DFT results

Cr1 Mo2 N5 W2 (P3m1) was studied in LDA, where its calculated VBM–CBM gap equals 0.00 eV.

P2 Rh2 Y1 (P4/nmm) (-1% uniaxial strain along [001]) was studied in LDA, where its calculated VBM–CBM gap equals 0.00 eV.

C1 Si5 (R32) (+1% biaxial strain in the (0001) plane) was studied in vdW-DF-cx, where its calculated VBM–CBM gap equals 0.19 eV.

C6 F4 I2 (P2_1/c) (-2% biaxial strain in the (001) plane) was studied in HSE06+D3, where its calculated VBM–CBM gap equals 4.06 eV.

Cr1 P1 Ti1 (P-62m) (+1.6% biaxial strain in the (0001) plane) was studied in HSEsol, where its calculated VBM–CBM gap equals 0.00 eV.

Br6 Mg1 Sb1 Tl1 (P-31c) was studied in r2SCAN0, where its calculated VBM–CBM gap equals 4.25 eV.

Within r2SCAN, ordered Ba0.5Sr0.5CoO3 (P4/mmm) (started as P4/m) is found to have a calculated VBM–CBM gap of 0.00 eV.

Mg3Zn4Se7 (R3m) was studied in HSE12, where its calculated VBM–CBM gap equals 2.90 eV.

Within GW (G₀W₀@PBE), As4 Si3 (P-43m) is found to have a calculated VBM–CBM gap of 0.78 eV.

O2 Pu2 S1 (P-3m1) (+2.4% uniaxial strain along [0001], other dimensions held) was studied in HSE06, where its calculated VBM–CBM gap equals 0.82 eV.

Within GAM, TaNb2W4Cr (R-3m) is found to have a calculated VBM–CBM gap of 0.00 eV.

Within mBEEF, HgGeBi2 (I-42d) (+1.6% uniaxial strain along [110]) is found to have a calculated VBM–CBM gap of 0.00 eV.

Br2 Hf1 S2 (C2/m) (+1.5% biaxial strain in the (001) plane) was studied in HSE06+D3, where its calculated VBM–CBM gap equals 2.57 eV.

Pt2 S3 Se3 Ti1 (P3m1) was studied in r2SCAN+rVV10, where its calculated VBM–CBM gap equals 0.34 eV.

Au4 Ba3 La1 (P4/mmm) was studied in HSE06, where its calculated VBM–CBM gap equals 0.00 eV.

Within r2SCAN, Y6PbGe3Si4 (P1) (-4.5% biaxial strain in the (001) plane) is found to have a calculated VBM–CBM gap of 0.00 eV.

N-Nb2O5 (C2/m) was studied in LDA, where its calculated VBM–CBM gap equals 1.53 eV. In the lab, Nb2O5 (phase not stated) shows a band gap of 3.4 eV (n-type).

MgGeAs2 (I-42d) (at 1 GPa) was studied in AK13, where its calculated VBM–CBM gap equals 1.83 eV.

C6H16O4P2 (P-1) was studied in HSE06+D3, where its calculated VBM–CBM gap equals 4.87 eV.

ordered Bi2S0.5Se0.5Te2 (Cm) was studied in LDA, where its calculated VBM–CBM gap equals 0.57 eV.

Within CAM-B3LYP, Cd1 S1 Se5 Zn5 (P3m1) is found to have a calculated VBM–CBM gap of 4.88 eV.

Hf1 O3 Pb1 (R-3) was studied in PBEsol, where its calculated VBM–CBM gap equals 2.88 eV. In experiments on Hf1 O3 Pb1 (perovskite, Pbam), the band gap is 3.4 eV (optical measurement).

C14H14I6Sn (Cc) (at 3 GPa) was studied in HSE06, where its calculated VBM–CBM gap equals 1.01 eV.

Within mTASK, Cs1 Mg1 Na1 Pb1 (Ama2) (-0.75% uniaxial strain along [001]) is found to have a calculated VBM–CBM gap of 0.79 eV.